The (100) surface plane of monoclinic Y8ZnAl2 (C2/m, #12) (8.8-Å-thick slab) was studied in r2SCAN+SOC (remark: doubtful: it includes the strain energy of another functional's geometry), where its surface energy equals 1.26 J/m².
When undoped AgAlO2 (Pna21) is measured, the band gap is 2.83 eV. Y substituting for Ag in orthorhombic silver aluminium oxide (1 out of 8) was studied in r2SCAN, where its calculated widest gap near the Fermi level equals 0.832 eV and its calculated gap between filled and empty levels equals 0.793 eV.
Within r2SCAN, tetragonal Cd2Zn3Se5 (I-4m2, #119) is found to have a calculated band gap of 1.38 eV.
monoclinic Mn3Zn2Ga2 (C2/m, #12) was studied in HSE06 (remark: doubtful: it includes the strain energy of another functional's geometry), where its formation energy equals 0.10 eV per atom.
Within HSE06, hexagonal HfTaNb4N6 (P-6m2, #187) is found to have a density of states within about 0.4 eV of the Fermi level of 0.167 states/eV per atom.
Within r2SCAN, orthorhombic Y2Se2Te (Immm, #71) is found to have a calculated band gap of 1.85 eV.
Ca substituting for La (next to 6 La and 6 Sc) in rhombohedral La2Sc (R32, #155) (1 out of 16) was studied in HSE06, where its substitution energy equals 0.42 eV.
The (100) surface plane of orthorhombic Fe3RhPd2 (Cmmm, #65) (7.5-Å-thick slab) was studied in MS1, where its magnetic moment equals 1.89 μB per atom.
Br substituting for Se (next to 2 In, 1 Sb and 1 Se) in monoclinic InSbSe4 (P2/m, #10) (1 out of 16) was studied in rVV10, where its lattice constant a equals 5.730 Å, its lattice constant b equals 3.991 Å, its lattice constant c equals 6.962 Å, its mean distance from the doped site to its 4 nearest neighbours equals 3.065 Å and its change in volume per atom equals 1.526 %.
Within r2SCAN+D3(BJ), Ru substituting for In (site 1 of 4) in trigonal In2AlP2As (P3m1, #156) (1 out of 16) is found to have a calculated gap between filled and empty levels of 0.000 eV.
Within HISS, a sheet of FePb2C6N6 (P-3) (2 layers) is found to have an electron affinity of 0.66 eV.
Within PBEsol, the (110) surface plane of cubic ZrPdNiSn (F-43m, #216) (4.5-Å-thick slab) is found to have a density of states within about 0.2 eV of the Fermi level of 0.867 states/eV per atom.
Within MS0, Te substituting for P in a sheet of LiAlP2S6 (1 out of 8) is found to have an electron affinity of 4.95 eV.
The (110) surface of VRh3Ga2 (P4/mmm) (8.0 Å film) was studied in r2SCAN, where its density of states within about 0.2 eV of the Fermi level equals 0.616 states/eV per atom.
Within HSE06, a neutral H interstitial in Tl2PbZrS4 (C2/c) (32-atom cell) is found to have a calculated widest gap near the Fermi level of 1.468 eV and a calculated gap between filled and empty levels of 0.000 eV.
Within HSE06, the (100) surface plane of tetragonal ZrRu2Si2 (I4/mmm, #139) (4.1-Å-thick slab) is found to have a calculated band gap of 0.00 eV.
Within HSE06, the (0001) surface plane of rhombohedral MgCoO3 (R-3, #148) (4.5-Å-thick slab) is found to have a largest spin moment on one atom of 1.018 μB.
Within LDA, monoclinic Y3Sc7 (C2/m, #12) (remark: doubtful: it includes the strain energy of another functional's geometry) is found to have a formation energy of 0.09 eV per atom.
Within MACE-MPA-0 (machine-learned potential), the (11-20) surface plane of rhombohedral Zr3N (R-3c, #167) (14.0-Å-thick slab) is found to have a surface energy of 2.00 J/m².
In the lab, InP (F-43m) shows a surface energy of 0.86 J/m² (single crystal, (110) face, indentation bend fracture). The (001) surface plane of tetragonal indium monophosphide (InP) (P42/mnm, #136) (6.2-Å-thick slab) was studied in vdW-DF3-opt2 (remark: doubtful: it includes the strain energy of another functional's geometry), where its surface energy equals 0.76 J/m².
The (010) surface plane of monoclinic GaAlBAs3 (Cm, #8) (9.4-Å-thick slab) was studied in HSE06, where its calculated band gap equals 1.31 eV.
When undoped CuInS2 (chalcopyrite, I-42d) is measured, the band gap is 1.55 eV (direct). Sb substituting for In in chalcopyrite CuInS2 (I-42d) (1 in 8) was studied in r2SCAN, where its calculated widest gap near the Fermi level equals 0.414 eV and its calculated gap between filled and empty levels equals 0.414 eV.
Within r2SCAN, Te substituting for S (site 6 of 6) in monoclinic TaWS3Se (Pm, #6) (1 out of 12) (remark: doubtful: the cells may differ in a second way, such as a distortion that only some of them made, so their differences needn't come from the stated change) is found to have a density of states within about 0.4 eV of the Fermi level of 0.395 states/eV per atom.
The (10-10) surface plane of hexagonal CoIn6Bi2 (P-62m, #189) (20.7-Å-thick slab) was studied in PBEsol (remark: doubtful: the cells may differ in a second way, such as a distortion that only some of them made, so their differences needn't come from the stated change), where its surface energy equals 0.37 J/m².
Within PBEsol, tetragonal Ta4FeRh (P4/mcc, #124) is found to have a formation energy of -0.24 eV per atom.
Bi substituting for Y in cubic Y2V2O7 (Fd-3m, #227) (1 out of 8) was studied in mBEEF (remark: doubtful: it includes the strain energy of another functional's geometry), where its substitution energy equals 7.13 eV.
Y substituting for Ba in hexagonal BaAuSb (P63/mmc, #194) (1 out of 8) was studied in LDA (remark: doubtful), where its net spin moment of the cell equals 0.000 μB and its largest spin moment on one atom equals 0.000 μB.
Vanadium substituting for Ti (site 1 of 3) in monoclinic ZrTi3Pt4Si4 (Pm, #6) (1 out of 6) was studied in PBEsol, where its substitution energy equals 1.23 eV.
Within r2SCAN+D3(BJ), the (110) surface of RuRhAlSi (F-43m) (10.4 Å film) is found to have a surface energy of 2.12 J/m².
Within OFR2, hexagonal Nb4InGaB2 (P-6m2, #187) is found to have a density of states within about 0.4 eV of the Fermi level of 0.336 states/eV per atom.
Within HSE06, the (10-10) surface plane of hexagonal Ba2Mg6Sn3 (P-62m, #189) (15.1-Å-thick slab) is found to have a work function of 2.99 eV.
The (001) surface plane of monoclinic La2I5 (P21/m, #11) (14.7-Å-thick slab) was studied in MACE-MPA-0 (machine-learned potential), where its surface energy equals 0.07 J/m².